Within DFT-HSE06, PbHg4Te3Se2 [C2/m] is found to have a cell volume per atom of 27.3 A^3/atom.

LaTeF [P63/mmc] was studied in AM05, where its cell volume per atom equals 23.7 A^3/atom.

RbLiNa2SeS [Imm2] was studied in r2SCAN+SOC, where its cell volume per atom equals 26.7 A^3/atom.

CsF2 [I4/mmm] was studied in DFT-r2SCAN, where its cell volume per atom equals 21.2 A^3/atom.

SbRh3 [Pm-3m] ((001) biaxial strain, ε = -2.4%) was studied in SCAN, where its cell volume per atom equals 14.6 A^3/atom.

Within WC, Cs2LiYI6 [Fm-3m] is found to have a cell volume per atom of 40.9 A^3/atom.

MgWPd6 [P4/mmm] was studied in SG4, where its cell volume per atom equals 14.7 A^3/atom.

Ca2TlIO6 [R3] was studied in r2SCAN+D3(BJ), where its cell volume per atom equals 15.3 A^3/atom.

MgZrPtAg [F-43m] was studied in EAM (force field), where its cell volume per atom equals 18.6 A^3/atom.

double perovskite Sr2AlTaO6 [Fm-3m] was studied in vdW-DF-C09, where its cell volume per atom equals 11.8 A^3/atom.

Within DFT-PBEsol, gallium nitride (GaN) is found to have a cell volume per atom of 11.4 A^3/atom. Experiment gives GaN (P63mc) a volume of 11.52 Å³/atom (diffraction).

Ni3Bi [Fmmm] was studied in vdW-DF3-opt2, where its cell volume per atom equals 13.7 A^3/atom.

Within optB88-vdW, hexagonal-diamond germanium [P63/mmc] (+2% [1-100] uniaxial strain) is found to have a cell volume per atom of 24.6 A^3/atom. In experiments on unstrained Ge (Fd-3m), the volume is 22.64 Å³/atom (298 K, diffraction).

Within DFT-r2SCAN, nickel digermanide (NiGe2) [Pnnm] is found to have a cell volume per atom of 15.3 A^3/atom.

Rb2PtTe2 [Immm] was studied in DFT-r2SCAN, where its cell volume per atom equals 35.4 A^3/atom.

Ba2TlTaO6 [Fm-3m] (+0.8% [001] uniaxial strain) was studied in DFT-PBEsol, where its cell volume per atom equals 14.8 A^3/atom.

Within GFN1-xTB (tight binding), B4P2AsSb [P-4m2] (-4.5% [001] uniaxial strain) is found to have a cell volume per atom of 13.0 A^3/atom.

Cs2AgCl7 [I4/mmm] (+1.6% [001] uniaxial strain) was studied in DFT-PBEsol, where its cell volume per atom equals 30.1 A^3/atom.

full-Heusler MnCo2Al ((111) biaxial strain, ε = +1.2%) was studied in CHGNet 0.3.0 (machine-learned potential), where its cell volume per atom equals 11.7 A^3/atom.

Y4FeRuNi2 [I4/mmm] ((110) biaxial strain, ε = -2.25%) was studied in DFT-PBEsol, where its cell volume per atom equals 17.9 A^3/atom.

Within r2SCAN+D3(BJ), CdGa2Se2Te2 [C2] is found to have a cell volume per atom of 28.8 A^3/atom.

wurtzite manganese(II) oxide was studied in SevenNet-0 (machine-learned potential) (remark: not the ground state), where its cell volume per atom equals 14.1 A^3/atom. When it is measured, the volume is 13.26 Å³/atom (diffraction).

Within HSE06+D3(BJ), iodine monobromide (IBr) [P21/c] (remark: doubtful: it relaxed to a cell whose proportions differ from the given one's by over 8%) is found to have a cell volume per atom of 36.3 A^3/atom.

rock-salt yttrium arsenide was studied in DFT-r2SCAN, where its cell volume per atom equals 24.7 A^3/atom. Experimentally, it has a volume of 24.21 Å³/atom (diffraction).